Simulation summary

With PBE+U, we obtain for Na4HgCrO5 [#63] a net magnetic moment μ of 0.18 μB per atom.

Calculations on zirconium(III) nitride [#194] (uniaxial strain ∥ [1-100]: -3%, transverse dimensions constant) with PBE (remark: without LO-TO splitting) yield a highest phonon wavenumber at q = 0 (without LO–TO splitting) of 635 cm-1.

Calculations on Ca5Mn4O9 [Cm] with r2SCAN yield a net magnetic moment μ of 0.00 μB per atom.

Calculations on a freestanding sheet of zirconium disulphide (-1.5% equibiaxial in-plane strain) with SevenNet-l3i5 (machine-learned potential) yield a ΔE vs. the undeformed cell of 4.960 meV per atom and a mean in-plane stress (σxx + σyy)/2 (negative in compression) of -1.387 N/m.

Calculations on strontium titanium trioxide [#99] with LDA yield an electron effective mass of 0.52 m_e. Measurements on SrTiO3 (Pm-3m) find an electron mass of 1.5 mₑ (a cyclotron mass, at a low temperature, by quantum oscillations, on electron-doped single crystals).

Calculations on ZrMo3Se3Te5 [#6] (+0.75% biaxial strain parallel to (001)) with PBE+D3(BJ) yield a maximum first-shell Mo–neighbour separation r_max of 2.975 angstrom and a strain perpendicular to the (001) plane of -0.964 %.

With SevenNet-l3i5 (machine-learned potential), we obtain for In4PAs2Sb [R3m] a GH of 20.16 GPa, a VRH-averaged elastic modulus E of 52.46 GPa, an elastic tensor component C11 of 71.98 GPa, an elastic tensor component C12 of 30.35 GPa, an elastic tensor component C13 of 27.36 GPa and an elastic tensor component C33 of 81.39 GPa.

With PBE, we obtain for PtNiAlAs [#31] (+0.75% biaxial strain parallel to (001)) a maximum first-shell As–neighbour separation r_max of 2.899 angstrom and a strain perpendicular to the (001) plane of -1.026 %.

Calculations on ZrTiSe4 [#119] with LDA yield a density of states N(E) averaged over approximately EF ± 0.2 eV of 0.293 states/eV per atom.

With rSCAN, we obtain for SiGe [P63/mmc] a formation energy per atom of 0.47 eV/atom.

With SevenNet-0 (machine-learned potential), we obtain for HgMg7S6Te2 [#156] a GH of 16.34 GPa, a VRH-averaged elastic modulus E of 43.73 GPa, an elastic tensor component C11 of 68.15 GPa, an elastic tensor component C12 of 37.95 GPa, an elastic tensor component C13 of 29.01 GPa and an elastic tensor component C33 of 76.47 GPa.

With PBEsol, we obtain for SnSi2O6 [#21] (uniaxial [010] strain of -2.4%) a ΔE vs. the undeformed cell of 1.493 meV per atom and a uniaxial stress (+ tensile, − compressive) of -1.057 GPa.

Calculations on NbWMo2S8 [#44] with vdW-DF yield a mean atomic volume of 20.2 A^3/atom.

Calculations on ZrSeTe [#187] (lattice fixed to that of MoSeTe) with PBE yield a density of states N(E) averaged over approximately EF ± 0.2 eV of 0.751 states/eV per atom.

Calculations on alpha-strontium disilicide (-4.5% biaxial strain in (111), no Poisson relaxation) with r2SCAN yield a ΔE vs. the undeformed cell of 54.32 meV per atom and a mean in-plane stress σ∥ (positive = tensile) of -9.149 GPa.

Calculations on Eu12Fe6Au [#204] with PBE+U yield a net magnetic moment μ of 3.92 μB per atom.

Calculations on dinickel germanide [#62] (-2.25% biaxial strain in (001), no Poisson relaxation) with PET-MAD-S 1.6 (machine-learned potential) yield a ΔE vs. the undeformed cell of 12.96 meV per atom and a mean in-plane stress σ∥ (positive = tensile) of -8.550 GPa.

With PET-OMAD-S (machine-learned potential), we obtain for Cd7SeTe6 [#166] a minimum optical phonon frequency ω_min at the Γ point (imaginary modes negative) of 15.32 cm-1.

Calculations on NiAs-type titanium monoantimonide [#194] with PBEsol yield a density of states N(E) averaged over approximately EF ± 0.2 eV of 0.901 states/eV per atom and a Fermi-surface average of vF of 2.522 10⁵ m/s.

Calculations on Cd2ZnTe3 [Cm] (+1% uniaxial strain along [001]) with BLYP+D3 yield a mean atomic volume of 33.9 A^3/atom.

Calculations on Li3NiC4 [#71] with PBEsol yield a mean atomic volume of 9.9 A^3/atom.

Calculations on Na2KAlF6 [#225] with PBEsol yield a calculated min. direct gap of 5.319 eV.

Calculations on hafnium zirconate [#88] with PBEsol yield a total (electronic + ionic) dielectric constant of 55.8. When Hf0.5Zr0.5O2 (alloy, mixed orthorhombic/tetragonal) is measured, the static permittivity is 61 (298 K, 10 nm ALD film, oxygen-deficient (0.1 s ozone dose), 1 kHz, zero bias, small-signal capacitance).

With LDA, we obtain for Cr3MnSi4 [#146] (+1.6% biaxial strain parallel to (0001)) (remark: doubtful) a net magnetic moment μ of 0.14 μB per atom.